Relaxed structures from a DFT study of B on Si's site in ZrSiO4 (I41/amd)

They can include metastable forms and reference structures, such as a clean host or a free molecule. Learned potentials proposed many of the starting structures, and made any amorphous part.

A periodic cell (BO64Si15Zr16, charge -1), relaxed in r2SCAN with forces of up to 0.42 eV/Å left:
96
Lattice="6.6226 -6.6226 5.988 6.6226 6.6226 5.988 -6.6226 -6.6226 5.988" pbc="T T T"
O -1.225 -1.667 2.679
O 1.226 -1.666 2.679
Si 0 -1.663 3.744
Zr 3.231 1.655 3.705
O 3.307 -2.877 4.167
O 3.303 -0.44 4.164
O 0 -2.883 4.815
O 0 -0.454 4.819
Zr 0.001 -4.967 5.24
Si 3.312 -1.657 5.24
O 2.075 1.655 5.628
O -4.513 -4.967 5.66
O -2.084 -4.968 5.664
O 2.084 -4.969 5.664
O 4.514 -4.966 5.661
O 4.518 1.655 5.652
O 2.09 -1.659 6.313
O 4.529 -1.666 6.316
Si -3.303 -4.968 6.735
Si 3.304 -4.968 6.735
Zr 0 -1.642 6.746
Si 3.295 1.655 6.712
Zr 6.623 -1.734 6.775
Zr 6.622 5.05 6.774
O 0 -6.192 7.171
O 0.001 -3.743 7.17
O 6.623 0.423 7.161
O 6.623 2.886 7.16
O 6.623 -6.116 7.26
O 6.625 -3.822 7.269
O -3.3 -6.193 7.8
O 3.302 -6.193 7.8
O -3.3 -3.742 7.8
O 3.3 -3.742 7.8
O 3.292 0.435 7.79
O 3.292 2.874 7.791
Zr -3.308 -8.282 8.234
Zr 3.308 -8.282 8.233
Si 0.001 -4.967 8.246
B 6.625 -4.956 8.233
Zr 3.309 -1.653 8.234
Si 6.623 1.655 8.222
O -1.219 -8.3 8.679
O 1.22 -8.3 8.679
O -1.22 -1.638 8.676
O 1.22 -1.638 8.676
O 5.398 -1.645 8.667
O 7.848 -1.644 8.667
O 5.475 -4.966 9.204
O 7.771 -4.966 9.202
O -1.231 -4.967 9.307
O 1.232 -4.967 9.307
O 5.399 1.655 9.298
O 7.847 1.655 9.298
Zr 3.394 -4.967 9.692
Si 6.623 -1.648 9.734
Zr 3.297 1.656 9.721
Zr 9.949 1.655 9.722
Si 0 -8.297 9.758
Si 0 -1.641 9.755
O 3.316 -9.5 10.155
O 3.322 -7.062 10.152
O 3.322 -2.872 10.152
O 9.924 -2.872 10.152
O 3.315 -0.435 10.155
O 9.932 -0.435 10.155
O 0 -9.517 10.843
O 0 -7.073 10.817
O 0 -2.863 10.815
O 6.623 -2.859 10.807
O 0 -0.42 10.837
O 6.622 -0.429 10.805
Zr 6.623 -4.968 11.102
Si 3.312 -8.279 11.228
Zr 0 -4.967 11.227
Si 3.312 -1.656 11.228
Si 9.933 -1.656 11.228
Zr 0 -11.594 11.352
O 2.105 -4.968 11.64
O 4.549 -4.968 11.616
O 2.095 -8.288 12.304
O 4.533 -8.282 12.301
O 4.533 -1.653 12.302
O 8.712 -1.652 12.301
O 2.095 -1.646 12.304
O 11.15 -1.647 12.304
Si 3.327 -4.968 12.7
Zr 6.623 -1.671 12.736
O 6.623 -6.192 13.149
O 6.623 -3.744 13.148
O 3.331 -6.187 13.778
O 3.331 -3.748 13.779
Zr 3.314 -8.276 14.222
Si 6.623 -4.968 14.222
O 5.398 -4.968 15.294
O 7.848 -4.968 15.294

A periodic cell (BO64Si15Zr16, charge +1), relaxed in r2SCAN with forces of up to 0.28 eV/Å left:
96
Lattice="6.6226 -6.6226 5.988 6.6226 6.6226 5.988 -6.6226 -6.6226 5.988" pbc="T T T"
O -1.198 -1.605 2.631
O 1.198 -1.605 2.631
Si 0 -1.635 3.74
Zr 3.274 1.656 3.731
O 3.295 -2.872 4.161
O 3.303 -0.435 4.165
O 0 -2.879 4.785
O 0 -0.447 4.836
Zr 0.001 -4.967 5.244
Si 3.31 -1.656 5.238
O -4.542 -4.962 5.634
O 4.543 -4.961 5.634
O -2.1 -4.967 5.665
O 2.101 -4.968 5.665
O 2.103 1.655 5.668
O 4.546 1.656 5.654
O 2.097 -1.662 6.322
O 4.544 -1.662 6.302
Si -3.334 -4.966 6.727
Si 3.335 -4.966 6.728
Zr 0 -1.659 6.736
Zr 6.623 -1.548 6.741
Si 3.329 1.656 6.73
Zr 6.622 4.86 6.741
O 6.623 0.45 7.147
O 6.624 2.862 7.147
O 0 -6.192 7.153
O 0.001 -3.743 7.153
O 6.622 -5.734 7.256
O 6.628 -4.198 7.293
O -3.34 -6.184 7.804
O 3.341 -6.185 7.804
O -3.339 -3.749 7.806
O 3.339 -3.748 7.805
O 3.332 0.433 7.804
O 3.331 2.878 7.805
Zr -3.303 -8.274 8.234
Zr 3.303 -8.274 8.233
Si 0.001 -4.968 8.222
Zr 3.303 -1.659 8.234
Si 6.623 1.656 8.243
B 6.623 -4.95 8.595
O 5.425 -1.709 8.618
O 7.821 -1.709 8.618
O -1.219 -8.303 8.679
O 1.219 -8.303 8.68
O -1.219 -1.633 8.679
O 1.219 -1.632 8.679
O -1.225 -4.967 9.291
O 1.226 -4.967 9.291
O 5.47 -4.967 9.349
O 5.403 1.656 9.299
O 7.843 1.656 9.299
O 7.776 -4.97 9.35
Si 0 -8.298 9.748
Zr 3.35 -4.967 9.718
Si 6.623 -1.677 9.728
Si 0 -1.638 9.749
Zr 3.323 1.656 9.724
Zr 9.924 1.656 9.725
O 3.329 -9.495 10.149
O 3.328 -0.438 10.15
O 9.919 -0.438 10.15
O 3.321 -7.057 10.153
O 3.32 -2.875 10.153
O 9.925 -2.876 10.154
O 0 -7.057 10.801
O 0 -2.878 10.802
O 6.623 -2.866 10.823
O 6.623 -0.434 10.772
O -0.001 -9.487 10.881
O 0 -0.447 10.879
Zr 0 -11.59 11.129
Si 3.313 -8.278 11.226
Zr 0 -4.967 11.174
Zr 6.623 -4.969 11.245
Si 3.313 -1.655 11.227
Si 9.933 -1.655 11.227
O 2.077 -4.967 11.641
O 4.521 -4.967 11.656
O 2.079 -8.285 12.29
O 4.525 -8.285 12.31
O 2.078 -1.648 12.29
O 4.526 -1.649 12.31
O 8.72 -1.649 12.31
O 11.167 -1.649 12.291
Si 3.295 -4.967 12.718
Zr 6.623 -1.654 12.723
O 6.623 -6.196 13.146
O 6.623 -3.74 13.146
O 3.291 -6.189 13.792
O 3.292 -3.745 13.793
Zr 3.32 -8.282 14.222
Si 6.623 -4.968 14.194
O 5.41 -4.969 15.275
O 7.837 -4.969 15.276

A periodic cell (BO64Si15Zr16, charge +3), relaxed in r2SCAN with forces of up to 0.29 eV/Å left:
96
Lattice="6.6226 -6.6226 5.988 6.6226 6.6226 5.988 -6.6226 -6.6226 5.988" pbc="T T T"
O -1.222 -1.669 2.669
O 1.223 -1.667 2.67
Si 0 -1.657 3.741
Zr 3.288 1.653 3.712
O 3.314 -2.882 4.169
O 3.299 -0.436 4.166
O 0 -2.872 4.814
O -0.002 -0.423 4.794
Zr 0.001 -4.967 5.24
Si 3.31 -1.658 5.24
O 2.079 1.653 5.626
O -4.54 -4.972 5.684
O -2.092 -4.966 5.666
O 2.095 -4.967 5.665
O 4.543 -4.972 5.686
O 4.523 1.652 5.654
O 2.086 -1.655 6.31
O 4.533 -1.669 6.313
Si -3.308 -4.968 6.739
Si 3.31 -4.968 6.739
Zr 0 -1.653 6.746
Si 3.297 1.654 6.718
Zr 6.622 -1.682 6.768
Zr 6.621 4.991 6.768
O 0.001 -6.191 7.166
O 0.001 -3.743 7.165
O 6.623 0.429 7.163
O 6.624 2.881 7.162
O 6.624 -6.104 7.295
O 6.625 -3.831 7.297
O -3.299 -6.19 7.811
O 3.299 -6.19 7.811
O -3.3 -3.745 7.81
O 3.3 -3.745 7.81
O 3.294 0.435 7.793
O 3.297 2.875 7.791
Zr -3.303 -8.285 8.234
Zr 3.304 -8.286 8.233
Si 0.001 -4.968 8.234
B 6.625 -4.961 8.233
Zr 3.306 -1.649 8.234
Si 6.623 1.656 8.233
O -1.22 -8.295 8.675
O 1.221 -8.294 8.676
O -1.219 -1.641 8.675
O 1.22 -1.643 8.677
O 5.401 -1.645 8.657
O 7.845 -1.645 8.658
O 5.485 -4.965 9.17
O 7.761 -4.964 9.172
O -1.225 -4.967 9.305
O 1.226 -4.967 9.306
O 5.399 1.656 9.302
O 7.847 1.656 9.302
Si 0 -8.293 9.75
Zr 3.335 -4.97 9.699
Si 6.622 -1.653 9.73
Zr 3.308 1.655 9.72
Zr 9.938 1.654 9.721
Si 0 -1.641 9.751
O 3.31 -9.504 10.156
O 3.325 -7.058 10.155
O 3.327 -2.88 10.157
O 9.921 -2.88 10.156
O 3.312 -0.433 10.155
O 9.935 -0.433 10.156
O -0.001 -9.511 10.842
O -0.001 -7.067 10.814
O -0.002 -2.867 10.815
O 6.62 -2.884 10.786
O -0.001 -0.421 10.84
O 6.623 -0.437 10.802
Si 3.313 -8.281 11.228
Zr 0 -4.968 11.228
Zr 6.625 -4.964 11.179
Si 3.313 -1.655 11.228
Si 9.932 -1.655 11.228
Zr 0.002 -11.586 11.277
O 2.101 -4.971 11.641
O 4.546 -4.97 11.615
O 2.089 -8.292 12.3
O 4.536 -8.278 12.299
O 4.535 -1.656 12.301
O 8.709 -1.657 12.299
O 2.088 -1.641 12.299
O 11.156 -1.642 12.301
Si 3.327 -4.968 12.705
Zr 6.623 -1.66 12.736
O 6.625 -6.188 13.146
O 6.625 -3.748 13.143
O 3.327 -6.188 13.781
O 3.325 -3.747 13.779
Zr 3.317 -8.273 14.222
Si 6.624 -4.966 14.222
O 5.403 -4.965 15.298
O 7.843 -4.965 15.3

A periodic cell (BO64Si15Zr16, atomic moments summing to 0.9 μB), relaxed in r2SCAN with forces of up to 0.16 eV/Å left:
96
Lattice="6.6226 -6.6226 5.988 6.6226 6.6226 5.988 -6.6226 -6.6226 5.988" pbc="T T T"
O -1.223 -1.677 2.669
O 1.224 -1.677 2.67
Si 0 -1.666 3.738
Zr 3.28 1.653 3.71
O 3.312 -2.883 4.166
O 3.3 -0.441 4.162
O 0 -2.879 4.816
O 0.001 -0.441 4.799
Zr 0.001 -4.971 5.239
Si 3.311 -1.661 5.237
O 2.081 1.651 5.617
O 4.521 1.652 5.65
O -4.529 -4.972 5.675
O -2.09 -4.971 5.659
O 2.091 -4.97 5.659
O 4.531 -4.972 5.676
O 2.089 -1.66 6.309
O 4.53 -1.67 6.313
Si -3.303 -4.971 6.736
Si 3.305 -4.971 6.736
Zr 0.001 -1.65 6.746
Si 3.295 1.652 6.71
Zr 6.623 -1.692 6.766
Zr 6.623 4.995 6.766
O 0.001 -6.194 7.167
O 0.001 -3.748 7.168
O 6.624 0.426 7.156
O 6.624 2.878 7.156
O 6.624 -6.111 7.282
O 6.623 -3.829 7.283
O -3.294 -6.194 7.805
O 3.295 -6.194 7.805
O -3.293 -3.747 7.805
O 3.296 -3.747 7.805
O 3.292 0.433 7.788
O 3.292 2.871 7.789
Zr -3.303 -8.289 8.232
Zr 3.304 -8.289 8.231
Si 0.001 -4.971 8.239
B 6.624 -4.966 8.23
Zr 3.306 -1.653 8.232
Si 6.623 1.651 8.225
O -1.218 -8.302 8.675
O 1.219 -8.302 8.675
O -1.218 -1.64 8.675
O 1.22 -1.641 8.676
O 5.4 -1.642 8.658
O 7.847 -1.643 8.659
O 5.481 -4.97 9.182
O 7.766 -4.969 9.182
O -1.225 -4.971 9.307
O 1.227 -4.971 9.308
O 5.401 1.653 9.297
O 7.846 1.653 9.297
Zr 3.345 -4.97 9.697
Si 6.623 -1.652 9.727
Zr 3.301 1.651 9.718
Zr 9.946 1.651 9.719
Si 0.001 -8.299 9.754
Si 0.001 -1.642 9.753
O 3.324 -7.064 10.15
O 3.312 -9.505 10.154
O 3.323 -2.877 10.15
O 9.924 -2.877 10.15
O 3.313 -0.436 10.154
O 9.935 -0.437 10.154
O 0 -9.514 10.847
O 0.001 -7.074 10.815
O 0 -2.868 10.814
O 6.622 -2.877 10.789
O 0 -0.428 10.847
O 6.623 -0.438 10.805
Zr 6.624 -4.97 11.142
Si 3.313 -8.283 11.225
Zr 0 -4.972 11.224
Si 3.313 -1.658 11.226
Si 9.933 -1.658 11.226
Zr 0.001 -11.593 11.309
O 2.103 -4.971 11.637
O 4.543 -4.972 11.605
O 2.094 -8.293 12.301
O 4.535 -8.282 12.297
O 4.535 -1.659 12.298
O 8.711 -1.659 12.297
O 2.093 -1.648 12.301
O 11.153 -1.648 12.301
Si 3.329 -4.971 12.698
Zr 6.623 -1.671 12.734
O 6.624 -6.192 13.141
O 6.624 -3.751 13.141
O 3.331 -6.19 13.777
O 3.331 -3.752 13.777
Zr 3.318 -8.276 14.22
Si 6.624 -4.971 14.219
O 5.404 -4.971 15.298
O 7.843 -4.971 15.298

A periodic cell (BO64Si15Zr16, charge +2, atomic moments summing to 0.9 μB), relaxed in r2SCAN with forces of up to 0.37 eV/Å left:
96
Lattice="6.6226 -6.6226 5.988 6.6226 6.6226 5.988 -6.6226 -6.6226 5.988" pbc="T T T"
O -1.199 -1.604 2.63
O 1.2 -1.604 2.63
Si 0 -1.635 3.737
Zr 3.289 1.656 3.735
O 3.297 -2.875 4.162
O 3.304 -0.435 4.166
O 0.001 -2.877 4.784
O 0 -0.441 4.83
Zr 0.001 -4.967 5.241
Si 3.311 -1.657 5.238
O -4.552 -4.963 5.641
O 4.553 -4.963 5.641
O -2.103 -4.966 5.664
O 2.104 -4.968 5.664
O 2.103 1.655 5.67
O 4.547 1.656 5.652
O 2.096 -1.662 6.32
O 4.545 -1.664 6.302
Si -3.336 -4.966 6.729
Si 3.337 -4.967 6.729
Zr 0 -1.659 6.735
Zr 6.623 -1.543 6.74
Si 3.33 1.655 6.73
Zr 6.622 4.852 6.74
O 6.623 0.45 7.149
O 6.623 2.859 7.149
O 0 -6.191 7.151
O 0.001 -3.744 7.151
O 6.623 -5.714 7.274
O 6.626 -4.209 7.3
O -3.338 -6.185 7.805
O 3.339 -6.185 7.805
O -3.337 -3.749 7.806
O 3.338 -3.748 7.805
O 3.334 0.433 7.804
O 3.334 2.877 7.805
Zr -3.303 -8.276 8.233
Zr 3.303 -8.276 8.232
Si 0.001 -4.968 8.22
Zr 3.303 -1.658 8.233
Si 6.623 1.655 8.245
B 6.623 -4.953 8.61
O 5.424 -1.71 8.618
O 7.822 -1.71 8.618
O -1.22 -8.303 8.678
O 1.22 -8.303 8.678
O -1.22 -1.631 8.678
O 1.22 -1.631 8.678
O -1.225 -4.968 9.289
O 1.226 -4.968 9.289
O 5.403 1.655 9.301
O 7.843 1.655 9.301
O 5.467 -4.966 9.351
O 7.779 -4.968 9.352
Si 0 -8.296 9.748
Zr 3.335 -4.967 9.721
Si 6.623 -1.677 9.725
Si 0 -1.638 9.748
Zr 3.324 1.656 9.721
Zr 9.922 1.656 9.722
O 3.327 -9.498 10.15
O 3.32 -7.057 10.153
O 3.318 -2.876 10.153
O 9.926 -2.876 10.154
O 3.326 -0.436 10.151
O 9.921 -0.436 10.151
O 0 -7.055 10.8
O 0 -2.88 10.799
O 6.623 -2.872 10.818
O 6.623 -0.435 10.772
O -0.001 -9.488 10.879
O 0 -0.447 10.88
Zr 0 -11.59 11.107
Si 3.312 -8.279 11.226
Zr 0 -4.968 11.178
Si 3.312 -1.655 11.226
Si 9.934 -1.655 11.227
Zr 6.623 -4.968 11.256
O 2.076 -4.967 11.64
O 4.52 -4.967 11.657
O 2.078 -8.286 12.289
O 4.527 -8.284 12.308
O 4.527 -1.65 12.307
O 2.078 -1.648 12.29
O 8.719 -1.65 12.308
O 11.168 -1.648 12.29
Si 3.294 -4.967 12.718
Zr 6.623 -1.654 12.723
O 6.623 -6.195 13.145
O 6.623 -3.74 13.145
O 3.289 -6.189 13.792
O 3.29 -3.745 13.793
Zr 3.32 -8.28 14.221
Si 6.623 -4.968 14.191
O 5.409 -4.969 15.272
O 7.837 -4.968 15.273

A periodic cell (BO64Si15Zr16, charge +2, atomic moments summing to 0.9 μB), relaxed in r2SCAN with forces of up to 0.33 eV/Å left:
96
Lattice="6.6226 -6.6226 5.988 6.6226 6.6226 5.988 -6.6226 -6.6226 5.988" pbc="T T T"
O -1.201 -1.608 2.638
O 1.202 -1.607 2.638
Si 0.001 -1.631 3.741
Zr 3.308 1.659 3.741
O 3.3 -2.872 4.168
O 3.306 -0.431 4.169
O 0.001 -2.872 4.792
O 0 -0.434 4.831
Zr 0.001 -4.967 5.246
Si 3.313 -1.652 5.243
O -4.548 -4.946 5.641
O 4.55 -4.947 5.641
O -2.102 -4.968 5.667
O 2.103 -4.969 5.667
O 2.105 1.655 5.677
O 4.548 1.658 5.657
O 2.098 -1.658 6.322
O 4.546 -1.658 6.308
Si -3.334 -4.963 6.732
Si 3.335 -4.964 6.732
Zr 0.001 -1.666 6.736
Zr 6.623 -1.52 6.746
Si 3.332 1.657 6.737
Zr 6.623 4.866 6.744
O 6.625 -5.798 7.103
O 0.001 -6.193 7.155
O 0.001 -3.748 7.151
O 6.623 0.464 7.157
O 6.624 2.871 7.153
O 6.625 -4.368 7.337
O -3.342 -6.18 7.81
O 3.343 -6.181 7.81
O -3.337 -3.747 7.811
O 3.338 -3.747 7.811
O 3.341 0.434 7.809
O 3.337 2.88 7.81
Zr -3.302 -8.273 8.238
Zr 3.303 -8.273 8.237
Si 0.001 -4.968 8.222
Zr 3.301 -1.657 8.237
Si 6.623 1.671 8.251
O 5.427 -1.724 8.622
O 7.82 -1.723 8.622
O -1.218 -8.307 8.687
O 1.219 -8.307 8.688
B 6.625 -4.851 8.7
O -1.219 -1.645 8.673
O 1.22 -1.645 8.673
O -1.222 -4.965 9.293
O 1.224 -4.965 9.293
O 5.404 1.663 9.308
O 7.842 1.663 9.308
O 5.463 -4.956 9.363
O 7.783 -4.956 9.365
Zr 3.317 -4.964 9.728
Si 0 -1.651 9.742
Si 6.623 -1.679 9.734
Zr 3.33 1.659 9.725
Zr 9.917 1.659 9.726
Si 0 -8.298 9.759
O 3.324 -9.494 10.155
O 3.318 -7.054 10.157
O 3.32 -2.875 10.159
O 9.926 -2.875 10.16
O 3.325 -0.435 10.154
O 9.922 -0.435 10.154
O 0 -7.049 10.804
O 0.001 -2.883 10.803
O 6.623 -2.875 10.826
O 6.623 -0.435 10.776
O 0 -9.483 10.901
O 0 -0.456 10.858
Zr 0.001 -11.595 11.08
Si 3.311 -8.275 11.23
Zr 0 -4.96 11.184
Si 3.313 -1.652 11.232
Si 9.933 -1.652 11.232
Zr 6.623 -4.972 11.292
O 2.076 -4.965 11.645
O 4.519 -4.968 11.665
O 2.078 -8.281 12.296
O 4.526 -8.28 12.31
O 2.079 -1.643 12.295
O 4.528 -1.648 12.314
O 8.719 -1.647 12.315
O 11.168 -1.643 12.295
Si 3.292 -4.965 12.725
Zr 6.623 -1.653 12.732
O 6.624 -6.199 13.148
O 6.624 -3.742 13.151
O 3.283 -6.188 13.798
O 3.287 -3.743 13.799
Zr 3.323 -8.279 14.225
Si 6.624 -4.972 14.193
O 5.404 -4.973 15.264
O 7.843 -4.973 15.264

A periodic cell (BO64Si15Zr16, charge +1), relaxed in r2SCAN with forces of up to 0.17 eV/Å left:
96
Lattice="6.6226 -6.6226 5.988 6.6226 6.6226 5.988 -6.6226 -6.6226 5.988" pbc="T T T"
O -1.21 -1.613 2.674
O 1.223 -1.623 2.679
Zr 3.274 1.659 3.706
Si 0.004 -1.655 3.753
O 3.372 -2.859 4.187
O 3.306 -0.419 4.157
O -0.003 -2.88 4.812
O 0.007 -0.449 4.828
Si 3.331 -1.623 5.248
Zr 0 -4.963 5.258
O -4.546 -5.001 5.634
O 4.547 -5.021 5.628
O 2.095 1.663 5.633
O -2.102 -4.952 5.662
O 2.104 -4.952 5.664
O 4.539 1.683 5.652
O 6.544 -3.209 5.995
O 2.097 -1.664 6.308
O 4.532 -1.535 6.343
Si -3.336 -4.97 6.721
Si 3.343 -4.971 6.718
Zr -0.003 -1.659 6.715
Si 3.314 1.672 6.718
Zr 6.629 5.042 6.771
Zr 6.62 -1.341 6.904
O -0.005 -6.192 7.159
O 6.629 -5.988 7.247
O 0.003 -3.75 7.161
O 6.631 0.631 7.165
O 6.624 3.009 7.174
O -3.3 -6.186 7.797
O 3.305 -6.183 7.798
O -3.369 -3.743 7.79
O 3.379 -3.743 7.788
O 3.329 0.454 7.797
O 3.299 2.891 7.799
Zr -3.309 -8.269 8.233
Zr 3.323 -8.265 8.227
Si 0.001 -4.973 8.23
Zr 3.292 -1.639 8.225
Si 6.628 1.826 8.268
B 6.628 -5.381 8.495
O 1.226 -8.224 8.643
O 1.219 -1.656 8.65
O -1.214 -8.269 8.681
O -1.219 -1.66 8.65
O 5.424 -1.651 8.665
O 7.827 -1.651 8.666
O 5.49 -5.082 9.233
O 7.76 -5.068 9.23
O -1.223 -4.972 9.301
O 1.225 -4.978 9.301
O 5.405 1.72 9.314
O 7.85 1.729 9.316
Si 0.021 -8.195 9.703
Zr 3.355 -4.968 9.697
Si 0 -1.697 9.71
Zr 3.314 1.663 9.72
Zr 9.94 1.666 9.725
Si 6.626 -1.67 9.766
O 3.31 -7.045 10.148
O 3.322 -2.873 10.141
O 9.929 -2.871 10.138
O 3.333 -0.436 10.142
O 9.927 -0.435 10.135
O 3.276 -9.482 10.158
O 0.284 -9.65 10.562
O 0.004 -2.888 10.791
O 6.621 -2.893 10.805
O -0.005 -0.504 10.825
O 6.627 -0.435 10.804
O -0.018 -7.097 10.863
Zr 0.009 -11.755 11.138
Si 3.286 -8.256 11.231
Zr 6.623 -4.979 11.194
Zr 0.002 -4.897 11.2
Si 3.317 -1.653 11.221
Si 9.938 -1.651 11.216
O 4.531 -4.95 11.621
O 2.087 -4.945 11.642
O 4.517 -8.288 12.295
O 2.072 -8.192 12.317
O 4.536 -1.66 12.3
O 8.717 -1.657 12.288
O 2.09 -1.629 12.292
O 11.164 -1.631 12.291
Si 3.313 -4.949 12.707
Zr 6.627 -1.663 12.716
O 6.601 -6.198 13.101
O 6.641 -3.745 13.16
O 3.311 -6.168 13.787
O 3.325 -3.732 13.791
Zr 3.329 -8.267 14.207
Si 6.63 -4.998 14.182
O 7.854 -5.098 15.244
O 5.418 -5.012 15.269
